Calculated properties

compound	symmetry	system	theory	result	experiment
orthorhombic Li2C2 (lithium carbide)	Immm	-	r2SCAN	calculated band gap 3.76 eV	-
melilite Sr2CoSi2O7	-	-	r2SCAN+U	V/N 13.9 Å3/atom	-
YCuTe2	C2/m	-	HSE06	calculated band gap 1.05 eV	YCuTe2 (low-temperature trigonal, P-3m1): band gap 0.6 eV (ceramic)
rhombohedral Ga7Te10	R32	-	r2SCAN+rVV10	shear elastic modulus 18 GPa; Young's modulus of elasticity 43 GPa	-
tetragonal Pb4Zr3TiO12 (PZT 75/25)	I4mm	(103)-oriented surface	r2SCAN	surface formation energy 0.96 J/m^2	-
CuHg2GaS4	Pmn21	-	r2SCANh	calculated band gap 0.93 eV	-
monoclinic Sc3ZrO	Cm	(001)-oriented surface	r2SCAN	surface formation energy 1.51 J/m^2	-
monoclinic NiZr2S4	C2/m	(40-1)-oriented surface	r2SCAN	WF 4.78 eV	-